Calculations on Br2Cl2Cs2I2S (space group Fmmm) with GGA-PBEsol yield a V/N of 33.4 Å^3/atom.

Calculations on BiGaO6Zn2 (space group R3) with GGA-PBEsol yield a calculated E_g (direct) of 0.268 eV.

Calculations on HfN3TiZr (space group P-6m2) with PET-MAD-S 1.6 (machine-learned potential) (remark: without LO-TO splitting) yield a highest-frequency Γ mode without LO–TO splitting of 669 cm⁻¹.

Measurements on unstrained O2Si (quartz, P3121) find a band gap of 9.0 eV (approximate). Calculations on α-quartz O2Si (space group P3_221) (+1.5% strain along [0001], no Poisson relaxation) with HSE yield a calculated energy gap of 7.76 eV.

Calculations on ScAg4Al (space group F-43m) (on the lattice of ScCu4Al) with HSE yield a mean density of states in a window of roughly ±0.2 eV centred on E_F of 0.116 states/eV per atom.

Calculations on ClI3InNaRb2 (space group Pm) with r²SCAN yield a calculated energy gap of 3.12 eV.

With GGA-PBEsol, we obtain for BaCdPt4 (space group F-43m) (at the lattice parameters of BaPt4In) a mean density of states in a window of roughly ±0.2 eV centred on E_F of 0.747 states/eV per atom.

Calculations on AuCV2 (space group R3m) with HSE yield a V/N of 12.2 Å^3/atom.

As measured, O7Si2Y2 (C2/m) has a volume of 12.91 Å³/atom (100 K, diffraction). Calculations on gamma-O7Si2Y2 (space group P2_1/c) with SevenNet-0 (machine-learned potential) yield a V/N of 13.3 Å^3/atom.

With r²SCAN, we obtain for O6TiZn2Zr (space group R3) a minimum optical phonon frequency ω_min at the Γ point (imaginary modes negative) of 106.6 cm⁻¹.

Calculations on Mo2Al (space group P63/mmc) with r²SCAN yield a mean density of states in a window of roughly ±0.2 eV centred on E_F of 0.755 states/eV per atom, a Drude ħω_p (rms average over x, y and z) of 5.004 eV, a basal-plane Drude plasma energy ħω_p of 4.993 eV, a bare c-axis plasma frequency ω_p,c of 5.028 eV, a direction-averaged resistivity scaling figure of merit (ρ_0λ) of 9.186 10⁻¹⁶ Ω m² and a basal-plane ρλ of 8.775 10⁻¹⁶ Ω m².

With LDA, we obtain for Cs2K2Mg4SbP3 (space group I4mm) a compression modulus of 27 GPa.

In the lab, unstrained MgTe (β, wurtzite, P63mc) shows a band gap of 3.49 eV (direct). With M06-HF, we obtain for wurtzite MgTe ([11-20]–[0001] shear strain: +3%) a calculated energy gap of 7.45 eV.

Calculations on SrO2 (space group Cmcm) (+2.25% uniaxial strain along [001]) with evGW@r²SCAN yield a calculated E_g (direct) of 6.868 eV.

Calculations on Ga2In3Sb5 (space group R3m) with PET-OMAD-S (machine-learned potential) (remark: without LO-TO splitting) yield a highest-frequency Γ mode without LO–TO splitting of 206 cm⁻¹.

With HSEsol, we obtain for HfIr (space group P4/mmm) a calculated energy gap of 0.00 eV.

With r²SCAN, we obtain for NdOF (space group P4/nmm) a total magnetic moment per atom of 1.00 μ_B/atom.

With PET-OMAD-S (machine-learned potential), we obtain for Sc2InAlN4 (space group P2/m) (+1.2% uniaxial strain along [100]) a V/N of 10.9 Å^3/atom.

With MACE-MPA-0 (machine-learned potential), we obtain for cubic perovskite BaMoO3 (space group Pm-3m) a V/N of 14.3 Å^3/atom.

Calculations on AlC4Hf2Ti (space group Pmmm) with r²SCAN yield a mean density of states in a window of roughly ±0.2 eV centred on E_F of 0.323 states/eV per atom.

Experiment gives SiSr2 (Pnma) a volume of 33.35 Å³/atom (diffraction). With GAM, we obtain for cubic SiSr2 (space group Fm-3m) a V/N of 36.1 Å^3/atom.

Calculations on AlAs4Ga5N2 (space group P3m1) with r²SCAN yield a minimum optical phonon frequency ω_min at the Γ point (imaginary modes negative) of 43.02 cm⁻¹.

Calculations on AsBi2Cs4PSr4 (space group I4mm) with AM05 (remark: doubtful: it includes the strain energy of another functional's geometry) yield an E_mix (ref. Cs2Sr2AsBi and Cs2Sr2PBi, both P4mm) of -0.233 meV atom⁻¹.

With HSEsol, we obtain for LaAgIn5 (space group P4/mmm) a compression modulus of 61 GPa.

Calculations on Hf2MoN4Ti (space group P2/m) with r²SCAN yield a mean density of states in a window of roughly ±0.2 eV centred on E_F of 0.289 states/eV per atom.

With GGA-PBEsol, we obtain for Co2Ni2Ru (space group R-3m) (+1.6% equibiaxial strain in (0001)) a V/N of 11.4 Å^3/atom.

With r²SCAN+D3(BJ), we obtain for Nb8S3Te (space group I4mm) a V/N of 18.6 Å^3/atom.

Calculations on Cd3Te4Zn (space group P3m1) with PET-OMAD-S+D3(BJ) (machine-learned potential) yield a minimum optical phonon frequency ω_min at the Γ point (imaginary modes negative) of 22.58 cm⁻¹.

Calculations on GaPd6Y (space group P4/mmm) with MACE-MPA-0 (machine-learned potential) yield a compression modulus of 132 GPa.

With PBEsol+DMFT, we obtain for CoPt3 (space group C2/m) (+3.6% biaxial strain in the (001) plane) a largest long-lived d-shell local moment in the paramagnetic state of 1.831 μ_B and an instantaneous d-shell moment (maximum over sites) of 1.999 μ_B.

Calculations on Ca2IrNi (space group R3m) with r²SCAN+D3(BJ) (remark: without LO-TO splitting) yield a highest-frequency Γ mode without LO–TO splitting of 248 cm⁻¹.

Calculations on cubic YOH (space group F-43m) with r²SCAN+D3(BJ) yield a V/N of 12.1 Å^3/atom.